DFT results

β-Fe$_{2}$O$_{5}$P
functional: SCAN
maximum site-projected spin moment: 3.899 μB
lab value: Fe2O5P (Pnma): ordered moment = 4.22 μB (for Fe, the larger of two iron sites, at 12.1 K)

BaSrRu2O6 [Fm-3m]
functional: DFT (PBE)
magnetization M: 0.32 μB per atom